DFT results

Formula  Space group  Case  experiment  Theory  Remark  Result
rhombohedral BaCrF6  R-3m  -  volume = 13.83 Å³/atom (diffraction)  r2SCAN+rVV10  -  volume 14 Å³ per atom
hexagonal Na4AgF3  P63/mmc  -  -  r²SCAN  -  density 3.67 g/cm³; cohesive energy 3.39 eV/atom; states at Fermi level 0.083 per eV per atom
antifluorite Be2C  -  -  -  r2SCAN+rVV10  -  static dielectric constant 14
orthorhombic Bi2CuO2Br3  Cmcm  gap: HSE06, wavelength: 589, thickness: 500  -  r2SCAN with spin-orbit coupling, by independent particles and with the shift to HSE06's gap, where absorption reaches 1 per μm  by direct transitions alone, 1.27 eV above the indirect gap  photon energy at which absorption reaches 1 per μm with spin-orbit coupling 2.41 eV
TlInCl2  Pnma  -  -  r2SCAN+rVV10  -  calculated least direct gap 1.88 eV
tetragonal BaMnBiF  P4/nmm  -  -  r2SCAN+rVV10  -  largest atomic moment 4.27 μB; magnetisation 0.00 T; lead of parallel spins over the best other order -294 meV per magnetic atom
tetragonal LaPt2Si2  P4/nmm  -  -  r²SCAN  -  density 10.63 g/cm³; states at Fermi level 0.51 per eV per atom
orthorhombic Li2BeCo2F8  I212121  -  -  r2SCAN+U  -  density 3.29 g/cm³; energy above competing phases 56 meV/atom